{"formula": "Li4TiCO6", "sg": "C2", "xc": "r2SCAN+rVV10", "remark": "doubtful", "electron effective mass [m_e]": 8.16}
{"formula": "Co3NiSi8", "sg": "R-3m", "case": "+2% biaxial strain in the (0001) plane", "xc": "PBE", "lattice constant a [Å]": 3.870, "unit cell dimension c [Å]": 36.76, "density ρ [g/cm3]": 4.809, "nearest-neighbor distance averaged over all atoms [Å]": 2.310, "shortest Si nearest-neighbour distance [Å]": 2.277, "longest center-to-vertex distance in the Si coordination polyhedron [Å]": 2.750}
{"formula": "LiI", "sg": "Fm-3m", "xc": "LDA", "volume [A^3/atom]": 24.4, "measured": "volume = 27.00 Å³/atom (diffraction)"}
{"formula": "SnPbCs2Br6", "sg": "P4/m", "xc": "RPBE", "formation energy [eV per atom]": -1.56}
{"formula": "In4ScLa3", "sg": "I4mm", "xc": "SevenNet-0 (machine-learned potential)", "volume [A^3/atom]": 29.2}
{"formula": "Fe3LaSi2", "sg": "P6/mmm", "case": "nonmagnetic calculation", "xc": "PBE", "calculated VBM–CBM gap [eV]": 0.00}
{"formula": "KMgSb", "sg": "P4/nmm", "case": "-4.5% biaxial strain in the (001) plane", "xc": "GW (G₀W₀@PBE)", "calculated VBM–CBM gap [eV]": 2.26}
{"formula": "AlGa2SbAs2", "sg": "P3m1", "xc": "PBE", "volume [A^3/atom]": 25.9}
{"formula": "Pb7S2Se5", "sg": "C2/m", "xc": "PET-MAD-S 1.6 (machine-learned potential)", "remark": "without LO-TO splitting", "maximum zone-center phonon frequency (no LO-TO splitting) [cm⁻¹]": 196}
{"formula": "MgNaHBr2", "sg": "Pmmm", "case": "at 1.5 GPa", "xc": "PBE+D3(BJ)", "calculated minimum direct band gap [eV]": 4.125}
{"formula": "Ga7P6As", "sg": "R3m", "case": "[0001], [1-100] shear strain component = +2.25%", "xc": "PET-MAD-S 1.6 (machine-learned potential)", "strain energy per atom [meV/atom]": 1.373, "shear stress [GPa]": 0.962}
{"formula": "Cd3BeSe4", "sg": "Cmmm", "xc": "PET-OMat-S (machine-learned potential)", "wavenumber of the lowest-lying optical phonon at the Brillouin zone centre (negative if imaginary) [cm⁻¹]": -239.7}
{"formula": "L12 AuCu3", "xc": "PET-OMAD-S (machine-learned potential)", "remark": "without LO-TO splitting", "maximum zone-center phonon frequency (no LO-TO splitting) [cm⁻¹]": 218}
{"formula": "VOCl", "sg": "Pmmn", "case": "(001) biaxial strain, ε = -2.4%", "xc": "rev-vdW-DF2", "magnetization M [μ_B/atom]": 0.67}
{"formula": "GaSc2N3", "sg": "Immm", "case": "same cell size and shape as Sc2InN3", "xc": "PBEsol", "shear modulus (VRH average) [GPa]": 80.11, "VRH Young's modulus [GPa]": 202.1}
{"formula": "ordered In0.5Ga0.5As0.5Sb0.5", "sg": "P2221", "xc": "PBE", "ΔE relative to the Pmm2 configuration [meV/atom]": 0.615}